compound  space group  case  method  result  observed
Sb2Se2S  P63mc  -  HSE06 hybrid DFT  calculated least direct gap 0.33 eV  Sb2Se2S (alloy, Pnma): band gap 1.25 eV (nanostructure, optical absorption)
Al2Ge4O9  R3  start: r²SCAN, carriers: holes  G0W0 from r2SCAN, with spin-orbit coupling where it matters, averaged at 300 K, over all directions  mean hole mass by G0W0 0.61 mₑ  -
Lu3Au3Sb4  I-43d  -  r2SCAN meta-GGA  density 11.31 g/cm³; energy above competing phases -13 meV/atom; cohesive energy 4.11 eV/atom  -
Nd3Ni2Sb3O14  C2  -  r2SCAN+U  formation energy -2.4 eV per atom  -